S1 Se2 Te1 Zr2 (space group No. 6), +2.4% uniaxial deformation along [001], cell otherwise fixed by LDA -> D(E) averaged from about 0.2 eV below to about 0.2 eV above E_F 0.160 states/eV per atom, E(ε) − E(0) 4.706 meV/atom, uniaxial stress (+ tensile, − compressive) 2.539 GPa
Br2 Cl1 I3 K1 Rb1 Zr1 (space group No. 1) by PBE0 -> G_Hill 2.91 GPa, Young's modulus (Voigt–Reuss–Hill average) 7.46 GPa, ω_max(Γ) of the simulation cell 298.6 cm-1, mixing enthalpy with respect to Cm Rb₂ZrClI₃Br₂ and Cm K₂ZrClI₃Br₂ 0.044 meV/atom, Poisson's ratio (Voigt–Reuss–Hill average) 0.280, polycrystalline longitudinal sound velocity 1.624 km s⁻¹
Sc₆O (scandium oxide) (space group No. 162), under uniaxial strain of -4.5% in the [0001] direction by r²SCAN+D3(BJ)-ATM -> D(E) averaged from about 0.2 eV below to about 0.2 eV above E_F 1.311 states/eV per atom, E(ε) − E(0) 15.78 meV/atom, uniaxial stress (+ tensile, − compressive) -5.576 GPa
C1 Si2 W2 Y1 (space group No. 123) by PBEsol+SOC -> D(E) averaged from about 0.2 eV below to about 0.2 eV above E_F 0.415 states/eV per atom
RbBiTe₂ (rubidium bismuth telluride) (space group No. 166) by PBEsol -> E_f -0.60 eV per atom
Cs₂KCoH₆ (cesium potassium cobalt hydride) (space group No. 225) by HSE06 -> E_f -0.24 eV per atom
AuTlI₄ (gold thallium iodide) (space group No. 12) by r²SCAN+rVV10 -> a-axis length 8.090 angstrom, b-axis lattice constant 13.94 angstrom, c 4.411 angstrom, D_calc 6.421 g/cm3, average nearest-neighbor distance ⟨d_NN⟩ 2.807 angstrom, average I nearest-neighbor distance 2.655 angstrom
MgAl₂Se₄ (magnesium aluminum selenide) (space group No. 66) by BLYP -> average electron effective mass 0.16 m0
As2 Au1 Sb1 (space group No. 122) by PBEsol -> bulk modulus K 66 GPa
Al3As2P (space group P3m1) by PBEsol -> bulk modulus K 77 GPa
Al1 Ga2 N2 P1 (space group No. 8) by r2SCAN -> calculated minimum direct band gap 0.686 eV
TaNiSi (space group F-43m), +2% biaxial strain in the (001) plane, other dimensions held by HSE06 -> lowest ω_opt(Γ) (< 0 if imaginary) 218.1 cm-1
MnAuF₆ (manganese gold fluoride) (space group No. 148) by PBEsol -> magnetic moment per atom 0.25 μB/atom
Bi1 Cs1 S1 Te1 (space group No. 160) by r²SCAN+SOC -> average electron effective mass 0.19 m0
intermetallic TaCr₇ (space group No. 139) by PET-OMat-S (machine-learned potential) -> bulk modulus K 213 GPa
Ca3 Ge2 O8 Sr1 (space group No. 6) by HSE06 -> E_f -2.45 eV per atom
1T-VSe₂ (space group No. 164), (0001)-plane biaxial strain: +0.8% by HSE06+D3(BJ) (remark: without LO-TO splitting) -> ω_max(Γ) 349 cm-1
FrRb₃Br₄ (francium rubidium bromide) (space group No. 65) by PET-MAD-S 1.6 (machine-learned potential) -> lowest ω_opt(Γ) (< 0 if imaginary) 27.57 cm-1
HfF₄ (hafnium fluoride) (space group No. 43) by HSE06 -> calculated electronic band gap 9.09 eV
NbS (niobium sulfide) (space group No. 194), initial structure: wurtzite by PET-OMat-S (machine-learned potential) -> cell volume per atom 19.0 A^3/atom [measured: volume = 15.42 Å³/atom (diffraction)]
AuSnSb (gold tin antimonide) (space group No. 156) by HSE06 -> bulk modulus K 52 GPa
LiYSeTe (space group P3m1), on the lattice of LiScSeTe by HSE06 -> calculated minimum direct band gap 3.059 eV
InScO3 (space group R3c) by PBEsol -> static relative permittivity 16.8
Ga6NP4As (space group R3) by MACE-MPA-0+D3(BJ) (machine-learned potential) -> bulk modulus K 79 GPa